Computed values

[MEAM (force field)] alpha-Co (P63/mmc, hexagonal): second-order elastic constant C44 = 68.78 GPa, ν (Hill average) = 0.311, longitudinal wave velocity of the polycrystalline aggregate = 5.895 km s⁻¹, polycrystalline transverse sound velocity = 3.087 km s⁻¹, Θ_D (elastic) = 461.5 K [lab value: C44 = 75.5 GPa (single crystal, 300 K), Poisson's ratio = 0.31 (hexagonal), longitudinal speed of sound = 5798 m/s (hcp, polycrystal), transverse speed of sound = 3000 m/s, Debye temperature = 445 K (low-temperature value)]
[WC] Pb2CdSn3S6 (C2/m): formation enthalpy = -0.58 eV atom⁻¹
[MACE-MPA-0 (machine-learned potential)] PdPtMnTe6 (P312): isotropic shear modulus μ (Hill approximation) = 15.94 GPa, Young's modulus (Voigt–Reuss–Hill average) = 42.28 GPa, second-order elastic constant C11 = 90.99 GPa, second-order elastic constant C12 = 37.28 GPa, second-order elastic constant C13 = 27.64 GPa, second-order elastic constant C33 = 38.62 GPa
[HSE06+D3(BJ)] Bi2Te3-type In2Te3 (R-3m), at 0.5 GPa: density of electronic states g(E) within roughly 0.2 eV on either side of the Fermi level = 0.168 states/eV per atom
[PBEsol] Ti2Si2O7 (C2/m), +2.25% uniaxial strain along [010], other dimensions held: density of electronic states g(E) within roughly 0.4 eV on either side of the Fermi level = 0.478 states/eV per atom, spin polarisation near the Fermi level = 79.26 %, highest spin moment of any atom = 0.690 Bohr magnetons, E(ε) − E(0) = 3.502 meV per atom, longitudinal stress in uniaxial tension (+) or compression (−) = 4.192 GPa
[MACE-MPA-0 (machine-learned potential)] cubic C2 Ge1 N4 (Pn-3m, cubic): formation enthalpy = 0.18 eV atom⁻¹
[HSE12s] rhombohedral indium selenide In3Se4 (R-3m, rhombohedral), -2.4% uniaxial strain along [1-100]: calculated bandgap energy = 0.00 eV [lab value: In3Se4 (phase not stated): optical gap = 0.55 eV (approximate, self-doped n-type)]
[LDA] rhombohedral Pd4Ni intermetallic (R-3m, rhombohedral), spins ferromagnetic: density of electronic states g(E) within roughly 0.4 eV on either side of the Fermi level = 1.633 states/eV per atom, spin polarisation near the Fermi level = -31.67 %, highest spin moment of any atom = 0.886 Bohr magnetons
[rVV10+SOC] trigonal strontium tin telluride SrSn2Te3 (P-3m1, trigonal): formation enthalpy = -0.75 eV atom⁻¹
[HSE06+D3] cubic Ne (Im-3m, cubic) (remark: doubtful: two programs disagree under rVV10): mean atomic volume = 18.9 Å³/atom
[LDA] CrMnSe4 (C2/m): density of electronic states g(E) within roughly 0.2 eV on either side of the Fermi level = 0.414 states/eV per atom, spin polarisation near the Fermi level = 52.50 %, highest spin moment of any atom = 2.878 Bohr magnetons
[OFR2] hexagonal hafnium manganese carbide HfMnC (P-62m, hexagonal), -2.4% biaxial strain in the (0001) plane, other dimensions held: calculated bandgap energy = 0.00 eV
[PBEsol+DMFT] trigonal Hf2Mn4Al3 intermetallic (P-3m1, trigonal): largest local d moment surviving at long times in the paramagnet = 1.297 Bohr magnetons, instantaneous d-shell moment (maximum over sites) = 2.248 Bohr magnetons, effective mass enhancement = 2.257
[HSE06] MgCd3SeTe3 (P3m1), -3.6% biaxial strain in the (0001) plane, other dimensions held: E_onset (α = 10 μm⁻¹) = 3.428 eV, 589 nm reflectivity = 19.80 %, refractive index at 589 nm = 2.601, imaginary refractive index (589 nm) = 0.075, refractive index at 193 nm = 2.243, imaginary refractive index (193 nm) = 2.202
[HSE06] rhombohedral lead molybdenum fluoride PbMoF6 (R-3m, rhombohedral): highest spin moment of any atom = 1.748 Bohr magnetons
[PBEsol] cubic Pd3In7 intermetallic (Im-3m, cubic), +1.2% uniaxial strain along [001] (remark: doubtful): density of electronic states g(E) within roughly 0.4 eV on either side of the Fermi level = 0.288 states/eV per atom
[LDA] HfVO4 (I-4m2), on the lattice of HfSnO4: density of electronic states g(E) within roughly 0.2 eV on either side of the Fermi level = 0.665 states/eV per atom, spin polarisation near the Fermi level = 97.51 %, highest spin moment of any atom = 1.020 Bohr magnetons
[HSE06] tetragonal Bi4 Cs1 K2 Rb1 Sr4 (I4mm, tetragonal), -1.6% biaxial strain in the (001) plane: electron band mass = 0.17 m_0
[LDA] hexagonal tungsten sulfide WS2 (P-6m2, hexagonal), at 4.5 GPa: electron band mass = 0.52 m_0
[r2SCAN] tetragonal Ni1 Pd1 Ru2 Sn4 Ta4 (I-4, tetragonal): mean atomic volume = 19.2 Å³/atom
[r2SCAN] gamma-FeSi2, +1.5% shear strain between [110] and [001]: mean nearest-neighbour (NN) spacing = 2.311 Å, minimum distance from Fe to its nearest neighbors = 2.311 Å, maximum first-shell Fe–neighbour separation r_max = 2.316 Å
[r2SCAN] monoclinic N3 O1 S1 Ti4 (Cm, monoclinic), +0.8% biaxial strain in the (001) plane: cell parameter a = 10.15 Å, b lattice parameter = 3.024 Å, c-axis length = 7.891 Å, volumetric mass density = 4.338 g/cm^3, mean nearest-neighbour (NN) spacing = 2.062 Å, minimum distance from N to its nearest neighbors = 1.996 Å
[rVV10] triclinic C6H22Cl4N2Sn (P-1, triclinic): formation enthalpy = -0.40 eV atom⁻¹
[PBEsol] tetragonal Al4 C2 S1 Se1 (I-4, tetragonal): hole effective mass (harmonic mean over directions) = 0.431 m_0, isotropic shear modulus μ (Hill approximation) = 63.12 GPa, Young's modulus (Voigt–Reuss–Hill average) = 159.3 GPa, second-order elastic constant C11 = 168.9 GPa, second-order elastic constant C12 = 79.17 GPa